delafossite copper gallium oxide (R-3m, no. 166) by DD-RSH-CAM => calculated electronic band gap from the dielectric-dependent range-separated hybrid DD-RSH-CAM 3.26 eV [experimental value: band gap 2.55 eV (powder, optical absorption)]
magnesium gallium selenide (MgGa2Se4) (P-42m, no. 111) by DD-RSH-CAM => calculated electronic band gap from the dielectric-dependent range-separated hybrid DD-RSH-CAM 2.91 eV [experimental value: MgGa2Se4 (defect chalcopyrite-like, tetragonal, I-4): band gap 2.96 eV (powder, 300 K, UV-Vis-NIR diffuse reflectance)]
barium germanate (BaGeO3) (R-3, no. 148) by DD-RSH-CAM => calculated electronic band gap from the dielectric-dependent range-separated hybrid DD-RSH-CAM 6.30 eV
TiLi4S4 (I222, no. 23), against: water by DD-RSH-CAM => calculated electronic band gap from the dielectric-dependent range-separated hybrid DD-RSH-CAM 3.14 eV
SnSiO3 (R-3) by DD-RSH-CAM => calculated electronic band gap from the dielectric-dependent range-separated hybrid DD-RSH-CAM 2.99 eV
Tl3LiCl6 (Fm-3m, no. 225) by DD-RSH-CAM => calculated electronic band gap from the dielectric-dependent range-separated hybrid DD-RSH-CAM 4.00 eV